Calculated properties

| Crystal | Space group | System | measured | Theory | Remark | Result |
|---|---|---|---|---|---|---|
| Zn₂In₃AlO₈ | R3̄m | - | - | PBEsol | - | conduction-band effective mass 0.21 m_0 |
| SrMgAg₅ | I4̄m2 | - | - | PBEsol | without LO-TO splitting | maximum zone-center phonon frequency (no LO-TO splitting) 271 1/cm |
| Pb3FeNb2O9 | P-3m1 | on the lattice of Ba3FeNb2O9 | - | r²SCAN | - | net magnetic moment μ 0.27 μB per atom |
| Hf₂Ru | P3̄m1 | - | - | SevenNet-l3i5 (machine-learned potential) | - | enthalpy of formation -0.37 eV atom⁻¹ |
| NiAg3 | I4/mmm | - | - | WC | - | electronic DOS in a window of about ±0.2 eV centered on the Fermi energy 0.518 states/eV per atom; average Fermi velocity 5.411 10⁵ m/s |
| MgAu₄Sn | F4̄3m | - | - | HSE06 | - | average volume per atom 19.9 Å³/atom |
| MoSi2-type Au2Al | I4/mmm | - | - | EAM (force field) | without LO-TO splitting | maximum zone-center phonon frequency (no LO-TO splitting) 225 1/cm |
| PdNi2Al | P4/mmm | at 5 GPa | - | r²SCAN | without LO-TO splitting | maximum zone-center phonon frequency (no LO-TO splitting) 324 1/cm |
| BaCdOSe | P6₃mc | - | - | PET-OMAD-S+D3(BJ) (machine-learned potential) | - | elastic stiffness constant C44 24.71 GPa; Voigt-Reuss-Hill Poisson ratio ν_VRH 0.323; polycrystalline longitudinal sound velocity 3.736 km s⁻¹; transverse elastic wave velocity in the polycrystal 1.912 km s⁻¹; Θ_D (elastic) 221.4 K |
| MgCd₂Zn₂Se₅ | I4̄m2 | keeping the MgHg₂Zn₂Se₅ lattice | - | HSE06 | - | calculated lowest direct bandgap 1.998 eV |
| Cu₂Bi₂O₂SSe | P4mm | - | - | HSE06+D3(BJ) | - | enthalpy of formation -0.78 eV atom⁻¹ |
| La3CoSn | Pm-3m | -0.8% biaxial strain in the (111) plane | - | HSE06 | - | lowest zone-center optical phonon frequency (negative if imaginary) 68.87 1/cm |
| CaLaZr₂O₆ | R32 | keeping the CaLaTi₂O₆ lattice | - | MS-PBEl | - | electronic DOS in a window of about ±0.2 eV centered on the Fermi energy 0.360 states/eV per atom |
| CaBiO₂Cl | P2₁/m | - | - | SevenNet-0 (machine-learned potential) | - | average volume per atom 20.5 Å³/atom |
| Li₂ZnGeTe₄ | I4̄2m | - | - | r²SCAN | doubtful | orientationally averaged effective hole mass (harmonic average) 0.364 m_0 |
| AlAsSiSe | P3m1 | under uniaxial strain of +2% in the [112̄0] direction | - | optB88-vdW | without LO-TO splitting | maximum zone-center phonon frequency (no LO-TO splitting) 486 1/cm |
| Ta2O5 | Pmmn | -1.6% biaxial strain in the (100) plane | unstrained Ta2O5 (Pmmm): volume 12.73 Å³/atom (diffraction) | PBEsol | - | average volume per atom 13.5 Å³/atom |
| Sr₄N₂Se | Cmcm | - | - | HSE06 | - | calculated band gap E_g 1.20 eV |
| Be3CdZn2S6 | P3m1 | - | - | PET-OMat-S (machine-learned potential) | - | isotropic shear modulus μ (Hill approximation) 36.49 GPa; VRH Young's modulus 93.74 GPa; elastic stiffness constant C11 115.8 GPa; elastic stiffness constant C12 46.51 GPa; elastic stiffness constant C13 40.28 GPa; elastic stiffness constant C33 174.2 GPa |
| Sn₃S₅Te | Cm | keeping the W₃S₅Te lattice | - | HSE06+D3(BJ) | - | electronic DOS in a window of about ±0.2 eV centered on the Fermi energy 0.251 states/eV per atom |
| Mg₂PbS₃ | P3̄m1 | - | - | PBEsol+D3(BJ) | - | average volume per atom 19.3 Å³/atom |
| AgH₂N | P4̄2₁m | - | - | r2SCAN+D3(BJ) | without LO-TO splitting | maximum zone-center phonon frequency (no LO-TO splitting) 3372 1/cm |
| Al₂TaNbO₈ | Immm | - | - | HSE06 | - | enthalpy of formation -2.92 eV atom⁻¹ |
| AgBS₂ | I4̄2d | - | - | PET-OMAD-S (machine-learned potential) | - | average volume per atom 15.7 Å³/atom |